DFT results

Task: estimate the LDA result for CsCl-type TlBr in Pm-3m.
Answer: volume 28.3 Å³/atom
Measurements on it find a volume of 31.52 Å³/atom (diffraction).

Task: estimate the revTPSS result for C15 CaAl2 in Fd-3m.
Answer: volume 21.0 Å³/atom
In experiments on CaAl2 (Fd-3m), the volume is 21.49 Å³/atom (diffraction).

Q: What does PBE give for EuZnGeS4 in Fddd?
A: The volume is 23.0 Å³/atom.
As measured, EuZnGeS4 (Fddd) has a volume of 23.04 Å³/atom (296 K, diffraction).

Task: estimate the PBE result for B2 ZrRu in Pm-3m.
Answer: volume 17.5 Å³/atom
Experiment gives it a volume of 17.16 Å³/atom (diffraction).

Q: What does r2SCANh give for Eu9MgB20O41S2 in P63/m?
A: The volume is 10.1 Å³/atom.

Q: What does HSEsol give for FePS3 (iron phosphorus trisulfide) in C2/m?
A: The volume is 20.0 Å³/atom.
Experimentally, it has a volume of 19.73 Å³/atom (diffraction).

Q: What does revPBE give for AgBiP2Se6 in R-3 (remark: it relaxed far from the starting structure)?
A: The volume is 39.1 Å³/atom.
Measurements on it find a volume of 25.30 Å³/atom (293 K, diffraction).

Task: estimate the PBEsol result for CsAg5Te3 in P42/mnm.
Answer: volume 26.2 Å³/atom
Experiment gives it a volume of 27.51 Å³/atom (diffraction).

Task: estimate the BEEF-vdW result for LaRu4Sb12 in Im-3.
Answer: volume 24.8 Å³/atom

Task: estimate the PBE result for Pb3Bi(PO4)3 in Cc.
Answer: volume 15.6 Å³/atom

Q: What does r2SCAN+D4 give for Pb2(VO)3(SeO3)5 in Pnma?
A: The volume is 14.5 Å³/atom.
Experiment gives Pb2(VO)3(SeO3)5 (Pnma) a volume of 14.74 Å³/atom (293 K, diffraction).

Task: estimate the B3LYP result for CuP2 (copper diphosphide) in P2_1/c.
Answer: volume 17.2 Å³/atom
As measured, it has a volume of 16.14 Å³/atom (diffraction).

Task: estimate the vdW-DF2 result for Ba2NiWO6 (barium nickel tungstate) in Fm-3m.
Answer: volume 14.3 Å³/atom
In the lab, Ba2NiWO6 (Fm-3m) shows a volume of 13.11 Å³/atom (diffraction).

Q: What does r2SCAN give for pyrite-type nickel disulfide in Pa-3?
A: The volume is 15.4 Å³/atom.
In the lab, it shows a volume of 15.24 Å³/atom (135 K, diffraction).

Q: What does revPBE+D3 give for 1T-iron(II) iodide (remark: D3 may have made this false)?
A: The volume is 29.4 Å³/atom.

Task: estimate the r2SCAN+rVV10 result for marcasite-type RuP2 in Pnnm.
Answer: volume 14.5 Å³/atom
In experiments on RuP2 (Pnnm), the volume is 14.42 Å³/atom (diffraction).

Q: What does vdW-DF-cx give for cubic Y2O3 in Ia-3?
A: The volume is 14.8 Å³/atom.
In the lab, Y2O3 (Ia-3) shows a volume of 14.87 Å³/atom (diffraction).

Q: What does PBE+D3 give for tetragonal dimanganese antimonide in P4/nmm?
A: The volume is 15.7 Å³/atom.
In the lab, it shows a volume of 18.17 Å³/atom (diffraction).

Q: What does PET-OMat (a learned potential that was trained on PBE), at its own relaxed structure and not DFT's give for monoclinic TaNi3?
A: The volume is 12.3 Å³/atom.
When TaNi3 (Pmmn) is measured, the volume is 12.34 Å³/atom (diffraction).

Q: What does PBEsol give for rock salt vanadium nitride?
A: The volume is 8.4 Å³/atom.
When it is measured, the volume is 8.79 Å³/atom (diffraction).

Q: What does PBEsol, at 300 K with vibrations, on the crystal relaxed again in that give for monoclinic CuMnO2?
A: The volume is 11.3 Å³/atom.
Measurements on it find a volume of 11.38 Å³/atom (diffraction).

Task: estimate the r2SCAN+D4 result for α-KHF2 in I4/mcm.
Answer: volume 13.1 Å³/atom
Experimentally, it has a volume of 13.68 Å³/atom (diffraction).

Q: What does AM05 give for hcp Zn in P63/mmc?
A: The volume is 14.2 Å³/atom.
In experiments on it, the volume is 15.21 Å³/atom (diffraction).

Task: estimate the PBE+D3 result for Ca10Ge16B6O51 in Pba2.
Answer: volume 11.5 Å³/atom

Task: estimate the r2SCAN0 result for 6H-perovskite Ba3ZnSb2O9.
Answer: volume 14.1 Å³/atom
When it is measured, the volume is 14.29 Å³/atom (diffraction).

Task: estimate the AM05 result for NiPS3 (nickel phosphorus trisulfide) in C2/m (remark: it relaxed far from the starting structure).
Answer: volume 27.7 Å³/atom

Task: estimate the BEEF-vdW result for covellite CuS in P63/mmc.
Answer: volume 17.8 Å³/atom
Experiment gives it a volume of 17.04 Å³/atom (diffraction).

Q: What does PBEsol give for CeIr2 in Fd-3m?
A: The volume is 17.8 Å³/atom.

Task: estimate the vdW-DF3-opt2 result for rhombohedral nickel subsulfide.
Answer: volume 13.2 Å³/atom
As measured, Ni3S2 (R32) has a volume of 13.60 Å³/atom (diffraction).

Q: What does PBEsol give for YNiSi3 in Cmmm?
A: The volume is 15.9 Å³/atom.
Measurements on YNiSi3 (Amm2) find a volume of 16.59 Å³/atom (diffraction).

Task: estimate the r2SCAN-L result for A15 V3Ir in Pm-3n.
Answer: volume 13.6 Å³/atom
When V3Ir (Pm-3n) is measured, the volume is 13.70 Å³/atom (diffraction).

Task: estimate the PBE0 result for Ba5Nb4O15 in P-3m1.
Answer: volume 14.3 Å³/atom
As measured, it has a volume of 14.28 Å³/atom (298 K, diffraction).